{"compound": "intermetallic Y4PtNi3", "space_group": "I4/mmm, no. 139", "method": "SevenNet-l3i5 (machine-learned potential)", "minimum optical phonon frequency ω_min at the Γ point (imaginary modes negative) [cm^-1]": 31.80}
{"compound": "ordered Tl2Cd0.5Hg0.5SiTe4", "space_group": "P-42m, no. 111", "method": "DFT-HSE06", "calculated bandgap [eV]": 1.15}
{"compound": "magnesium orthogermanate", "space_group": "P-3m1, no. 164", "method": "SevenNet-l3i5+D3(BJ) (machine-learned potential)", "ΔHf [eV/atom]": -2.37}
{"compound": "wurtzite ZnTe", "space_group": "P63mc", "system": "-2.4% biaxial strain in the (10-10) plane", "method": "DD-r2SCANH", "calculated bandgap [eV]": 2.32, "lab value": "ZnTe (P63mc): band gap = 2.3 eV (nanostructure, micro-photoluminescence of single nanowires at room temperature)"}